Simulation summary

PET-OMAD-S (machine-learned potential) gives Hf1 Si6 Ti1 V1 [Cm] (remark: doubtful: it relaxed to a cell whose proportions differ from the given one's by over 8%) an arithmetic mean of the Voigt and Reuss shear moduli of 42.83 GPa, a Hill-averaged Young's modulus of 116.6 GPa, a ν<sub>VRH</sub> of 0.361, a polycrystalline longitudinal elastic wave velocity v<sub>l</sub> of 5.840 km/s, a polycrystalline transverse sound velocity of 2.720 km/s and a Debye temperature from elastic constants of 376.5 K.
PET-OMAD-S (machine-learned potential) predicts that K2TlGaSe6 [Cm] has an arithmetic mean of the Voigt and Reuss shear moduli of 8.98 GPa, a Hill-averaged Young's modulus of 23.00 GPa, a highest zone-center phonon frequency of the computed cell of 199.7 cm⁻¹, a ν<sub>VRH</sub> of 0.280, a polycrystalline longitudinal elastic wave velocity v<sub>l</sub> of 2.423 km/s and a polycrystalline transverse sound velocity of 1.339 km/s.
PET-OMAD-S (machine-learned potential) gives Ag1 Ge1 P1 [R3m] an arithmetic mean of the Voigt and Reuss shear moduli of 15.36 GPa, a Hill-averaged Young's modulus of 42.57 GPa, an elastic stiffness coefficient c<sub>11</sub> of 92.41 GPa, an elastic stiffness coefficient c<sub>12</sub> of 24.31 GPa, an elastic stiffness coefficient c<sub>13</sub> of 34.39 GPa and an elastic stiffness coefficient c<sub>33</sub> of 245.3 GPa.
Stillinger-Weber (force field) predicts that Hg4SSe2Te [P-4m2] has an arithmetic mean of the Voigt and Reuss shear moduli of 17.45 GPa, a Hill-averaged Young's modulus of 47.02 GPa, an elastic stiffness coefficient c<sub>11</sub> of 73.08 GPa, an elastic stiffness coefficient c<sub>12</sub> of 35.26 GPa, an elastic stiffness coefficient c<sub>13</sub> of 43.58 GPa and an elastic stiffness coefficient c<sub>33</sub> of 70.62 GPa.
PET-OMat-S (machine-learned potential) gives Al1 Ga1 In2 P2 Sb2 [Pm] an arithmetic mean of the Voigt and Reuss shear moduli of 27.58 GPa, a Hill-averaged Young's modulus of 70.18 GPa, a highest zone-center phonon frequency of the computed cell of 344.1 cm⁻¹, a mixing energy relative to InGaPSb and InAlPSb in the Pm structure of 0.572 meV/atom, a ν<sub>VRH</sub> of 0.272 and an empirically predicted hardness H<sub>V</sub> of 4.165 GPa.
PET-OMAD-S (machine-learned potential) gives Al1 Nb2 W1 [Fm-3m] (remark: doubtful: the cell is unstable against strain in DFT) an arithmetic mean of the Voigt and Reuss shear moduli of 30.66 GPa, a Hill-averaged Young's modulus of 86.92 GPa, an elastic stiffness coefficient c<sub>11</sub> of 182.7 GPa, an elastic stiffness coefficient c<sub>12</sub> of 172.2 GPa, an elastic stiffness coefficient c<sub>44</sub> of 78.80 GPa and a ν<sub>VRH</sub> of 0.417.
GAM predicts that Cu1 N2 Sb1 [I-42d] has an arithmetic mean of the Voigt and Reuss shear moduli of 48.05 GPa, a Hill-averaged Young's modulus of 124.8 GPa, an elastic stiffness coefficient c<sub>11</sub> of 135.2 GPa, an elastic stiffness coefficient c<sub>12</sub> of 77.49 GPa, an elastic stiffness coefficient c<sub>13</sub> of 86.44 GPa and an elastic stiffness coefficient c<sub>33</sub> of 164.5 GPa.
MACE-MPA-0 (machine-learned potential) predicts that Ni1 Pd1 Sr1 Zn1 [R3m] has an arithmetic mean of the Voigt and Reuss shear moduli of 17.28 GPa, a Hill-averaged Young's modulus of 46.74 GPa, an elastic stiffness coefficient c<sub>11</sub> of 120.9 GPa, an elastic stiffness coefficient c<sub>12</sub> of 64.01 GPa, an elastic stiffness coefficient c<sub>13</sub> of 14.30 GPa and an elastic stiffness coefficient c<sub>33</sub> of 77.48 GPa.
PET-OMAD-S (machine-learned potential) predicts that Ag2 Al2 Se3 Te1 [C2] has an arithmetic mean of the Voigt and Reuss shear moduli of 16.60 GPa, a Hill-averaged Young's modulus of 45.26 GPa, a highest zone-center phonon frequency of the computed cell of 344.1 cm⁻¹, a ν<sub>VRH</sub> of 0.363, a polycrystalline longitudinal elastic wave velocity v<sub>l</sub> of 3.863 km/s and a polycrystalline transverse sound velocity of 1.792 km/s.
DFT (PBEsol) gives Te (tellurium) [P3<sub>1</sub>21] an arithmetic mean of the Voigt and Reuss shear moduli of 23.46 GPa, a Hill-averaged Young's modulus of 58.00 GPa, an elastic stiffness coefficient c<sub>11</sub> of 53.84 GPa, an elastic stiffness coefficient c<sub>12</sub> of 13.10 GPa, an elastic stiffness coefficient c<sub>13</sub> of 33.78 GPa and an elastic stiffness coefficient c<sub>33</sub> of 88.34 GPa. Experiment gives it a shear modulus of 16 GPa (trigonal), a Young's modulus of 41 GPa, a C11 of 32.57 GPa (single crystal), a C12 of 8.45 GPa (single crystal), a C13 of 25 GPa (trigonal, single crystal) and a C33 of 72 GPa.
PET-MAD-S 1.6 (machine-learned potential) gives Cu1 Pt1 Y2 [P4/mmm] an arithmetic mean of the Voigt and Reuss shear moduli of 34.29 GPa, a Hill-averaged Young's modulus of 90.85 GPa, an elastic stiffness coefficient c<sub>11</sub> of 129.4 GPa, an elastic stiffness coefficient c<sub>12</sub> of 62.57 GPa, an elastic stiffness coefficient c<sub>13</sub> of 64.54 GPa and an elastic stiffness coefficient c<sub>33</sub> of 135.9 GPa.
DFT (PBEsol) gives Al4 Bi3 Sb1 [P-43m] an arithmetic mean of the Voigt and Reuss shear moduli of 23.63 GPa, a Hill-averaged Young's modulus of 60.24 GPa, an elastic stiffness coefficient c<sub>11</sub> of 66.31 GPa, an elastic stiffness coefficient c<sub>12</sub> of 33.63 GPa, an elastic stiffness coefficient c<sub>44</sub> of 30.26 GPa and a ν<sub>VRH</sub> of 0.275.